Simulation summary

CuScTe$_{2}$ (I$\bar{4}$2d, No. 122) | DFT (PBEsol) (remark: without LO-TO splitting) | top zone-centre optical mode: 237 cm^-1
anti-NiAs-type niobium nitride, +1.5% uniaxial strain along [1-100], other dimensions held | r2SCAN meta-GGA (remark: without LO-TO splitting) | top zone-centre optical mode: 651 cm^-1
CdHfN$_{2}$ (P3m1, No. 156) | SevenNet-0 (machine-learned potential) (remark: without LO-TO splitting) | top zone-centre optical mode: 578 cm^-1
Cd2MnI5Cl (Cm), -1.5% uniaxial strain along [100] | r²SCAN+rVV10 (remark: without LO-TO splitting) | top zone-centre optical mode: 204 cm^-1
Mg$_{2}$SSe (R$\bar{3}$m, No. 166), -1% biaxial strain in the (0001) plane | DFT (PBEsol) (remark: without LO-TO splitting) | top zone-centre optical mode: 351 cm^-1
BaP$_{3}$ (C2/m, No. 12) | r2SCAN meta-GGA (remark: without LO-TO splitting) | top zone-centre optical mode: 448 cm^-1
Sc4PdAg (Cmmm) | r2SCAN meta-GGA (remark: without LO-TO splitting) | top zone-centre optical mode: 226 cm^-1
GaIn$_{2}$La$_{3}$ (P$\bar{3}$m1, No. 164), +1.5% uniaxial strain along [11-20] | HSE06 hybrid DFT (remark: without LO-TO splitting) | top zone-centre optical mode: 147 cm^-1
3R-gallium selenide, -2% uniaxial strain along [1-100] | r²SCAN+D3(BJ) (remark: without LO-TO splitting) | top zone-centre optical mode: 313 cm^-1 [measured: unstrained GaSe (γ, R3m): highest zone-centre phonon 307.4 cm⁻¹ (single crystal, 298 K, A1 mode, Raman scattering)]
Al$_{2}$As$_{4}$In$_{4}$NSb (Pm, No. 6), +1.5% uniaxial strain along [100] | PET-MAD-S 1.6 (machine-learned potential) (remark: without LO-TO splitting) | top zone-centre optical mode: 486 cm^-1
Ca3S2Te (P-3m1), -1.5% biaxial strain in the (0001) plane | PET-OMat-S (machine-learned potential) (remark: without LO-TO splitting) | top zone-centre optical mode: 293 cm^-1
Al$_{2}$AsIn$_{3}$P$_{4}$ (R3m, No. 160) | PET-MAD-S 1.6 (machine-learned potential) (remark: without LO-TO splitting) | top zone-centre optical mode: 444 cm^-1
Pb3O4 (Pbam), +1.5% uniaxial strain along [010] | DFT (PBEsol) (remark: without LO-TO splitting) | top zone-centre optical mode: 490 cm^-1 [measured: unstrained Pb3O4 (minium, P42/mbc): highest zone-centre phonon 548 cm⁻¹ (powder, 295 K, micro-Raman)]
AsCaClMg (R$\bar{3}$m, No. 166) | rVV10 (remark: without LO-TO splitting) | top zone-centre optical mode: 280 cm^-1
Au$_{2}$MgSc (P6$_{3}$/mmc, No. 194) | DFT (PBEsol) (remark: without LO-TO splitting) | top zone-centre optical mode: 298 cm^-1
HfN$_{2}$Pt$_{3}$Zr$_{4}$ (Fmmm, No. 69) | r2SCAN meta-GGA (remark: without LO-TO splitting) | top zone-centre optical mode: 755 cm^-1
delafossite CuInO2 (R-3m), +1.2% shear strain between [11-20] and [1-100] | DFT (PBEsol) (remark: without LO-TO splitting) | top zone-centre optical mode: 656 cm^-1 [measured: unstrained CuInO2 (3-layer polytype, R-3m): highest zone-centre phonon 678 cm⁻¹ (powder, Raman)]
InAlGe2 (P4/mmm) | DFT (PBEsol) (remark: without LO-TO splitting) | top zone-centre optical mode: 202 cm^-1
TaTiW$_{6}$ (Amm2, No. 38) | HSE06 hybrid DFT (remark: without LO-TO splitting) | top zone-centre optical mode: 312 cm^-1
AlGa$_{3}$N$_{4}$ (Pmm2, No. 25) | BEEF-vdW (remark: without LO-TO splitting) | top zone-centre optical mode: 702 cm^-1
A15 SnV$_{3}$, -0.5% biaxial strain in the (001) plane | DFT (PBEsol) (remark: without LO-TO splitting) | top zone-centre optical mode: 267 cm^-1
InGa2Al3As6 (P3m1), +1.5% biaxial strain in the (0001) plane | DFT (PBEsol) (remark: without LO-TO splitting) | top zone-centre optical mode: 367 cm^-1
InGa5Al2P8 (R3m) | PET-OMAD-S (machine-learned potential) (remark: without LO-TO splitting) | top zone-centre optical mode: 444 cm^-1
Ge$_{4}$Se$_{2}$SnTe$_{3}$ (Cm, No. 8) | DFT (PBEsol) (remark: without LO-TO splitting) | top zone-centre optical mode: 182 cm^-1
Al$_{3}$As$_{4}$Ga$_{2}$P (Imm2, No. 44) | PET-OMat-S (machine-learned potential) (remark: without LO-TO splitting) | top zone-centre optical mode: 409 cm^-1
chalcopyrite copper gallium telluride | MACE-MPA-0+D3(BJ) (machine-learned potential) (remark: without LO-TO splitting) | top zone-centre optical mode: 206 cm^-1
MgWRh2 (P4/mmm), +4.5% biaxial strain in the (100) plane, other dimensions held | DFT (PBEsol) (remark: without LO-TO splitting) | top zone-centre optical mode: 214 cm^-1
MoRh$_{2}$Zn (P4/mmm, No. 123) | HISS (remark: without LO-TO splitting) | top zone-centre optical mode: 257 cm^-1
TaIrRhIn (I-4m2) | MACE-MPA-0 (machine-learned potential) (remark: without LO-TO splitting) | top zone-centre optical mode: 191 cm^-1
Cu$_{3}$Ga (Pm$\bar{3}$m, No. 221) | HSE06 hybrid DFT (remark: without LO-TO splitting) | top zone-centre optical mode: 218 cm^-1
cubic perovskite BaFeO$_{3}$, at 6 GPa | HSE06 hybrid DFT (remark: without LO-TO splitting) | top zone-centre optical mode: 474 cm^-1
A15 AuNb$_{3}$, +3% biaxial strain in the (111) plane | r2SCAN meta-GGA (remark: without LO-TO splitting) | top zone-centre optical mode: 220 cm^-1